{"compound": "La6AuAg", "space_group": "C2/m, No. 12", "system": "Pt_Ag, sublattice concentration 1/4", "method": "PBEsol", "lattice constant a [Å]": 7.473, "lattice constant b [Å]": 7.514, "lattice constant c [Å]": 9.123, "mean distance from the doped site to its 8 nearest neighbours [Å]": 3.079, "change in volume per atom [%]": -0.737}
{"compound": "YZnNiGe2", "space_group": "I-4m2, No. 119", "system": "Zr_Y, sublattice concentration 1/5", "method": "r2SCAN", "lattice constant a [Å]": 3.983, "lattice constant c [Å]": 10.39, "mean distance from the doped site to its 16 nearest neighbours [Å]": 3.161, "change in volume per atom [%]": -1.620}
{"compound": "Ge5Si3", "space_group": "Pm", "system": "Ga substituting for Si (site 2 of 3), 1 in 24", "method": "r2SCAN", "lattice constant a [Å]": 6.492, "lattice constant b [Å]": 3.929, "lattice constant c [Å]": 6.801, "mean distance from the doped site to its 4 nearest neighbours [Å]": 2.430, "change in volume per atom [%]": 0.176}
{"compound": "Pt3Ge2", "space_group": "Cmcm, No. 63", "method": "r2SCAN", "lattice constant a [Å]": 3.504, "lattice constant b [Å]": 12.22, "lattice constant c [Å]": 7.570}
{"compound": "Ti3Bi", "space_group": "C2", "method": "r2SCAN", "lattice constant a [Å]": 11.95, "lattice constant b [Å]": 10.55, "lattice constant c [Å]": 5.612}
{"compound": "MnFe2Ni2", "space_group": "R-3m", "method": "r2SCAN", "lattice constant a [Å]": 4.116, "lattice constant c [Å]": 12.22, "density [g/cm³]": 7.892, "mean distance to the nearest neighbour [Å]": 2.394, "shortest distance between two atoms [Å]": 2.319}
{"compound": "RhCo3PtAg", "space_group": "Cm, No. 8", "method": "r2SCAN", "lattice constant a [Å]": 8.747, "lattice constant b [Å]": 2.710, "lattice constant c [Å]": 7.498}
{"compound": "rutile magnesium difluoride", "space_group": "P42/mnm, No. 136", "system": "O_F, O doping level: 3.12%", "method": "HSE06", "lattice constant a [Å]": 4.650, "lattice constant c [Å]": 3.057, "mean distance from the doped site to its 3 nearest neighbours [Å]": 2.043, "change in volume per atom [%]": 0.458}
{"compound": "Cd4Hg3S6Se", "space_group": "P1, No. 1", "system": "Te_S (site 6 of 6), sublattice concentration 1/12", "method": "r2SCAN", "lattice constant a [Å]": 4.234, "lattice constant b [Å]": 9.437, "lattice constant c [Å]": 10.36, "mean distance from the doped site to its 4 nearest neighbours [Å]": 2.786, "change in volume per atom [%]": 2.342}
{"compound": "Mg4SSe3", "space_group": "Pmn21", "system": "As substituting for S, 1 in 8", "method": "HSE06", "lattice constant a [Å]": 8.398, "lattice constant b [Å]": 7.261, "lattice constant c [Å]": 6.710, "mean distance from the doped site to its 4 nearest neighbours [Å]": 2.615, "change in volume per atom [%]": 0.664}
{"compound": "La3SbO3", "space_group": "P-1, No. 2", "system": "Si_Sb, sublattice concentration 1/4", "method": "r2SCAN", "lattice constant a [Å]": 4.036, "lattice constant b [Å]": 7.291, "lattice constant c [Å]": 11.17, "mean distance from the doped site to its 21 nearest neighbours [Å]": 3.791, "change in volume per atom [%]": -0.552}
{"compound": "IrCo3Ni", "space_group": "Cm", "method": "r2SCAN", "lattice constant a [Å]": 4.460, "lattice constant b [Å]": 2.574, "lattice constant c [Å]": 10.35, "density [g/cm³]": 12.08, "mean distance to the nearest neighbour [Å]": 2.493, "mean distance from Ir to its 12 nearest neighbours [Å]": 2.595}
{"compound": "ordered In0.5Al0.5P", "space_group": "Aem2, No. 39", "method": "r2SCAN", "lattice constant a [Å]": 8.052, "lattice constant b [Å]": 8.041, "lattice constant c [Å]": 11.34}
{"compound": "TiAl2", "space_group": "I41/amd", "method": "r2SCAN", "lattice constant a [Å]": 3.949, "lattice constant c [Å]": 24.17, "measured": "a = 3.971, c = 24.313 Å (r-TiAl2, HfGa2 type)"}
{"compound": "BaCuPS4", "space_group": "I-4, No. 82", "method": "r2SCAN", "lattice constant a [Å]": 6.803, "lattice constant c [Å]": 7.948}
{"compound": "MoRu4Al3", "space_group": "I4/mmm, No. 139", "method": "r2SCAN", "lattice constant a [Å]": 4.258, "lattice constant c [Å]": 12.04}
{"compound": "Cu3SbS4", "space_group": "Pmn21", "system": "In substituting for Cu (site 2 of 2), 1 in 12", "method": "r2SCAN", "lattice constant a [Å]": 7.609, "lattice constant b [Å]": 6.596, "lattice constant c [Å]": 6.363, "mean distance from the doped site to its 4 nearest neighbours [Å]": 2.482, "change in volume per atom [%]": 3.134}
{"compound": "Ca2AuCu3Ge4", "space_group": "P-4m2", "method": "r2SCAN", "lattice constant a [Å]": 4.159, "lattice constant c [Å]": 10.39}
{"compound": "γ2-Mn5Al8", "system": "In_Al (next to 8 Al and 3 Mn), sublattice concentration 1/16", "method": "r2SCAN", "lattice constant a [Å]": 12.90, "lattice constant c [Å]": 7.921, "mean distance from the doped site to its 11 nearest neighbours [Å]": 2.840, "change in volume per atom [%]": 2.538}
{"compound": "ordered inverse spinel dimagnesium titanate", "system": "Pt_Mg (6-fold site), sublattice concentration 1/8", "method": "HSE06", "lattice constant a [Å]": 5.961, "lattice constant c [Å]": 8.614, "mean distance from the doped site to its 6 nearest neighbours [Å]": 2.264, "change in volume per atom [%]": 2.376}
{"compound": "Ba2Cd", "space_group": "I4/mmm, No. 139", "method": "r2SCAN", "lattice constant a [Å]": 4.292, "lattice constant c [Å]": 15.46, "density [g/cm³]": 4.515, "mean distance to the nearest neighbour [Å]": 3.631, "shortest distance between two atoms [Å]": 3.631, "measured": "a = 4.272, c = 15.2 Å (diffraction)"}
{"compound": "Pt5HgAl2", "space_group": "Cmmm, No. 65", "method": "r2SCAN", "lattice constant a [Å]": 7.705, "lattice constant b [Å]": 8.065, "lattice constant c [Å]": 3.982, "density [g/cm³]": 16.51, "mean distance to the nearest neighbour [Å]": 2.686, "mean distance from Hg to its 12 nearest neighbours [Å]": 2.854}
{"compound": "CdO", "space_group": "Fm-3m", "system": "Ni substituting for Cd, 1 in 16", "method": "r2SCAN", "lattice constant a [Å]": 4.677, "mean distance from the doped site to its 6 nearest neighbours [Å]": 2.196, "change in volume per atom [%]": -1.838}
{"compound": "In5Sn3", "space_group": "P4/mmm, No. 123", "system": "Si_In (site 1 of 3), sublattice concentration 1/20", "method": "r2SCAN", "lattice constant a [Å]": 3.517, "lattice constant c [Å]": 17.13, "mean distance from the doped site to its 12 nearest neighbours [Å]": 3.230, "change in volume per atom [%]": -0.932}
{"compound": "BaMg2Au2", "space_group": "I4/mmm, No. 139", "method": "r2SCAN", "lattice constant a [Å]": 4.458, "lattice constant c [Å]": 12.70}
{"compound": "silver aluminum oxide (AgAlO2)", "space_group": "P63/mmc, No. 194", "system": "Se_O, sublattice concentration 1/16", "method": "r2SCAN", "lattice constant a [Å]": 2.912, "lattice constant c [Å]": 12.67, "mean distance from the doped site to its 4 nearest neighbours [Å]": 2.370, "change in volume per atom [%]": 5.755}
{"compound": "Mg5MnS6", "space_group": "C2/m, No. 12", "system": "Fe_Mn, sublattice concentration 1/4", "method": "r2SCAN", "lattice constant a [Å]": 6.361, "lattice constant b [Å]": 11.03, "lattice constant c [Å]": 6.361, "mean distance from the doped site to its 6 nearest neighbours [Å]": 2.566, "change in volume per atom [%]": -0.324}
{"compound": "Ca3Mg3Pd5AuGa6", "space_group": "P31m, No. 157", "system": "intermediate pair configuration", "method": "r2SCAN", "lattice constant a [Å]": 7.593, "lattice constant c [Å]": 13.86, "shortest distance between the two Au atoms [Å]": 4.384}
{"compound": "Na5CuAs2", "space_group": "C2/m, No. 12", "method": "r2SCAN", "lattice constant a [Å]": 8.681, "lattice constant b [Å]": 5.003, "lattice constant c [Å]": 8.698, "density [g/cm³]": 3.058, "mean distance to the nearest neighbour [Å]": 2.744, "mean distance from Cu to its 2 nearest neighbours [Å]": 2.284}
{"compound": "B3Si", "space_group": "Imma, No. 74", "system": "Ge_B (site 4 of 4), sublattice concentration 1/24", "method": "r2SCAN", "lattice constant a [Å]": 8.443, "lattice constant b [Å]": 12.71, "lattice constant c [Å]": 6.276, "mean distance from the doped site to its 6 nearest neighbours [Å]": 2.107, "change in volume per atom [%]": 3.360}
{"compound": "HfPtNiZn", "space_group": "F-43m, No. 216", "system": "Ti_Hf, Ti doping level: 25%", "method": "r2SCAN", "lattice constant a [Å]": 6.176, "mean distance from the doped site to its 8 nearest neighbours [Å]": 2.586, "change in volume per atom [%]": -2.189}
{"compound": "two-layer pseudowollastonite (monocalcium silicate)", "system": "Sb_Si (site 1 of 2), sublattice concentration 1/6", "method": "HSE06", "lattice constant a [Å]": 11.87, "lattice constant b [Å]": 6.829, "lattice constant c [Å]": 10.83, "mean distance from the doped site to its 4 nearest neighbours [Å]": 1.946, "change in volume per atom [%]": 2.718}